DFT results

[r²SCAN] trigonal Fe₃Co₄Ge₂ (iron cobalt germanide) (space group P-3m1): largest site-resolved magnetic moment = 3.06 μB, magnetic polarization J = 1.62 T, unsigned degree of spin polarisation at EF = 41 %, min(E_non-FM) − EFM = 104 meV per magnetic atom
[r²SCAN] hexagonal GdPd₂Al₃ intermetallic (space group P6/mmm) (remark: the magnetic order is undecided): largest site-resolved magnetic moment = 7.11 μB, magnetic polarization J = 0.00 T, unsigned degree of spin polarisation at EF = 0.00 %, min(E_non-FM) − EFM = -4 meV per magnetic atom
[r²SCAN] Tc3Mn4Ga2 (space group P-1): largest site-resolved magnetic moment = 3.48 μB, magnetic polarization J = 0.00 T, unsigned degree of spin polarisation at EF = 0.00 %, min(E_non-FM) − EFM = -209 meV per magnetic atom
[r2SCAN+U] orthorhombic Gd₃YV₄O₁₆ (gadolinium yttrium vanadium oxide) (space group C222) (remark: the magnetic order is undecided): largest site-resolved magnetic moment = 6.88 μB, magnetic polarization J = 0.25 T, min(E_non-FM) − EFM = -1 meV per magnetic atom
[r2SCAN+rVV10] monoclinic VCl₃·6H₂O (space group P2₁/c) (remark: the magnetic order is undecided): largest site-resolved magnetic moment = 1.53 μB, magnetic polarization J = 0.10 T, min(E_non-FM) − EFM = 0.0 meV per magnetic atom
[r2SCAN+U] wolframite-type nickel(II) molybdate: largest site-resolved magnetic moment = 1.69 μB, magnetic polarization J = 0.00 T, min(E_non-FM) − EFM = -10 meV per magnetic atom [lab value: NiMoO4 (C2/m): ordered moment 1.62 μB (for Ni, 1.5 K, neutron powder diffraction)]
[r²SCAN] Ti2FePd9 (space group P4/mmm): largest site-resolved magnetic moment = 3.64 μB, magnetic polarization J = 0.00 T, unsigned degree of spin polarisation at EF = 0.00 %, min(E_non-FM) − EFM = -42 meV per magnetic atom
[r2SCAN+U+rVV10] rhombohedral MgMnTi₂O₆ (magnesium manganese titanium oxide) (space group R3): largest site-resolved magnetic moment = 4.13 μB, magnetic polarization J = 0.00 T, min(E_non-FM) − EFM = -3 meV per magnetic atom
[r2SCAN+U+rVV10] Ni4ScSb3O12 (space group P1): largest site-resolved magnetic moment = 1.67 μB, magnetic polarization J = 0.00 T, min(E_non-FM) − EFM = -33 meV per magnetic atom
[r²SCAN] fresnoite-type Ba₂VSi₂O₈ (remark: the magnetic order is undecided): largest site-resolved magnetic moment = 0.70 μB, magnetic polarization J = 0.00 T, min(E_non-FM) − EFM = 0.0 meV per magnetic atom
[r2SCAN+rVV10] monoclinic PtIn₃₁Te₁₆Se₃₂ (space group Cm) (remark: the magnetic order is undecided): largest site-resolved magnetic moment = 0.31 μB, magnetic polarization J = 0.00 T, min(E_non-FM) − EFM = 0.0 meV per magnetic atom
[r²SCAN] hexagonal Gd₃CoAl₃Si₂ (gadolinium cobalt aluminum silicide) (space group P-62m): largest site-resolved magnetic moment = 7.08 μB, magnetic polarization J = 0.00 T, unsigned degree of spin polarisation at EF = 0.00 %, min(E_non-FM) − EFM = -11 meV per magnetic atom